With r2SCAN, we obtain for GeAs (germanium monoarsenide) in I4mm a calculated density of 6.01 g/cm3, an E$_{compound}$ − E$_{competing}$ phases of 149 meV atom⁻¹, a cohesive energy E$_c$ of 3.29 eV per atom and a DOS at E$_F$ of 0.24 per eV per atom. In the lab, it shows a density of 6.1 g/cm³ (tetragonal high-pressure phase (distorted NaCl), quenched, X-ray density).
With r2SCAN+U, we obtain for Zn$_{11}$Fe$_6$Ti$_6$O$_{32}$ in R32 a bulk modulus B of 171 GPa.
With r2SCAN+rVV10, we obtain for cubic perovskite strontium zirconium oxide a mean atomic volume of 14.2 A^3/atom. In the lab, SrZrO3 (Pnma) shows a volume of 13.79 Å³/atom (diffraction).
With r2SCAN+rVV10, we obtain for Sr3CaBi12 in P4/mmm a net spin moment of 0.00 μB/atom.
With r2SCAN+rVV10, we obtain for NaInZrTeSe$_6$ in C2 a calculated density of 5.01 g/cm3, an E$_{compound}$ − E$_{competing}$ phases of 68 meV atom⁻¹ and a cohesive energy E$_c$ of 3.69 eV per atom.
Calculations on Mn4Sc3HfTi8O24 in R3 with r2SCAN yield a theoretical band gap E$_g$ of 0.00 eV.
Calculations on Ac$_3$SbTe$_3$ in P2$_1$3 with G₀W₀@r2SCAN (with r2SCAN's spin-orbit coupling added) yield a smallest direct bandgap in single-shot GW (G₀W₀) with spin–orbit effects of 1.46 eV and a theoretical E$_g$,dir − E$_g$ (G0W0+SOC) of 0.00 eV.
With r2SCAN, we obtain for TiCoGe in F$\bar{4}$3m a formation enthalpy of -0.45 eV per atom.